Simulation summary

BiNbO4 [Pnna] by DFT (r2SCAN) → volume per atom 14.0 Å3/atom [lab value: volume = 13.83 Å³/atom (diffraction)]
Ba1 Lu1 O4 Y1 [P2_1/c], temperature: 300 by Boltzmann equation in PET-MAD, on a structure that the potential relaxed and DFT didn't → wave-like tunneling fraction of κ_L at room temperature from the Boltzmann transport equation with a machine learning potential 11.01 %, proportion of heat-carrying phonon scattering due to 4-phonon interactions at room temperature (Peierls-Boltzmann equation, machine-learning force field) 3.1 %, phonon MFP at 50% of cumulative κ_L at room temperature from the Boltzmann transport equation with an MLIP 53.4 nm, MLIP lattice thermal conductivity in the a direction at room temperature from the phonon BTE 6.65 W m-1 K-1, b-axis lattice thermal conductivity at room temperature (machine-learned interatomic potential, phonon BTE) 3.56 W m-1 K-1, lattice thermal conductivity κ_L in the c direction at room temperature from the phonon BTE with a machine learning interatomic potential 4.31 W m-1 K-1
defect chalcopyrite zinc aluminum telluride by hybrid DFT (HSE06) → enthalpy of formation -0.61 eV per atom
Cs2 Na1 O4 V1 [P2_1/m] by r2SCAN+rVV10, at 300 K with vibrations → r2SCAN volume at room temperature including vibrational effects 19.31 Å3/atom [lab value: volume = 20.14 Å³/atom (diffraction)]